Computed values

r²SCAN gives α-Sn in Fd-3m a volume per atom of 35.4 Å3/atom. Measurements on Sn (Fd-3m) find a volume of 34.19 Å³/atom (diffraction). SevenNet-0 (machine-learned potential) predicts that cubic Zn4Na4AsP3 in P-43m has a volume per atom of 20.0 Å3/atom. PET-OMat-S (machine-learned potential) predicts that hexagonal Na2NF in P-6m2 (external pressure of 5 GPa) has a volume per atom of 13.3 Å3/atom. PBE predicts that tetragonal CrNaN2 in I-42d (biaxial ε∥ = +0.8%, (001) plane) has a volume per atom of 13.6 Å3/atom. EAM (force field) gives cubic Zr3Mg in Pm-3m a volume per atom of 22.5 Å3/atom. PET-MAD-S 1.6 (machine-learned potential) gives ScBi2TiO6 in R3 (-3% biaxial strain in the (0001) plane) a volume per atom of 12.6 Å3/atom. PET-OMAD-S (machine-learned potential) predicts that trigonal WAl in P3m1 has a volume per atom of 15.5 Å3/atom. EAM (force field) gives PtAgCuAl in F-43m a volume per atom of 14.8 Å3/atom.